{"compound": "tetragonal lithium orthovanadate", "space_group": "I4/mmm, No. 139", "method": "GGA-PBEsol", "remark": "doubtful: the gap is so narrow that the bands may be crossed or inverted", "calculated band gap [eV]": 0.02, "experimental value": "Li3VO4 (Pmn21): optical gap 3.87 eV (single crystal, UV-visible transmission edge)"}
{"compound": "MnAu5", "space_group": "Pmmn", "system": "+2.4% biaxial strain in the (100) plane", "method": "GGA-PBEsol", "longest distance from Mn to its first shell of neighbours [Å]": 3.018, "strain normal to the (100) plane [%]": -3.758}
{"compound": "orthorhombic LaNi₂Ge", "space_group": "Cmcm, No. 63", "system": "-1.6% biaxial strain parallel to (001)", "method": "CHGNet 0.3.0 (machine-learned potential)", "volume [Å³ per atom]": 17.8}
{"compound": "tetragonal BaMnAs", "space_group": "P4/nmm, No. 129", "method": "PBEsol+DMFT", "largest lasting moment of a d shell in the paramagnet [μB]": 2.554, "largest instantaneous moment of a d shell [μB]": 2.987}
{"compound": "tetragonal SrHgIn₃", "space_group": "I4mm, No. 107", "method": "TM", "calculated band gap [eV]": 0.00}
{"compound": "Ta3C4", "space_group": "Immm", "method": "GGA-PBEsol", "remark": "doubtful: the cell's symmetry or starting geometry may have kept it from a lower structure", "density of states within about 0.2 eV of the Fermi level [states/eV per atom]": 0.381}
{"compound": "tetragonal Fe₂NiZnC", "space_group": "P4/mmm, No. 123", "method": "PBEsol+SOC", "net magnetic moment [μB per atom]": 0.54}
{"compound": "tetragonal WCo₃Ni₄", "space_group": "I4/mmm, No. 139", "method": "OFR2", "density of states within about 0.2 eV of the Fermi level [states/eV per atom]": 1.012, "spin polarisation near the Fermi level [%]": -35.10, "largest spin moment on one atom [μB]": 1.775}
{"compound": "YCo3", "space_group": "R-3m", "method": "GGA-PBEsol", "net magnetic moment [μB per atom]": 0.82, "experimental value": "saturation moment per atom 0.38 μB (crystalline, average Co moment)"}
{"compound": "PdTe2Br6", "space_group": "P-1", "system": "at 6 GPa", "method": "HSE06+D3(BJ)", "calculated smallest direct gap [eV]": 1.710, "hole mass (harmonic mean over directions) [m_e]": 0.555}
{"compound": "PbGeSi4N8", "space_group": "I-4", "system": "+3% shear strain between [100] and [001]", "method": "mBJ", "mean electron effective mass [electron masses]": 0.46}
{"compound": "tetragonal AuNi₂In₂", "space_group": "I4mm, No. 107", "method": "PET-OMat-S (machine-learned potential)", "lowest optical phonon at the zone centre (negative if imaginary) [cm⁻¹]": 42.83}
{"compound": "Cd4Hf3SnO12", "space_group": "P-1", "system": "-1.5% uniaxial strain along [001]", "method": "r²SCAN", "median energy of the optical transitions [eV]": 8.556, "energy relative to the unstrained cell [meV/atom]": 2.482, "uniaxial stress, positive in tension [GPa]": -4.162}
{"compound": "tetragonal Rb₂GeBr₂I₂", "space_group": "I4/mmm, No. 139", "method": "GGA-PBEsol", "hole mass (harmonic mean over directions) [m_e]": 0.147}
{"compound": "rhombohedral Co₃Ni₄", "space_group": "R3, No. 146", "system": "+1.5% [11̄00]/[0001] shear strain", "method": "OFR2", "net magnetic moment [μB per atom]": 1.08}
{"compound": "tetragonal La₂RhCd₄Ge₂", "space_group": "I4/mmm, No. 139", "method": "MACE-MPA-0 (machine-learned potential)", "formation energy [eV per atom]": -0.42}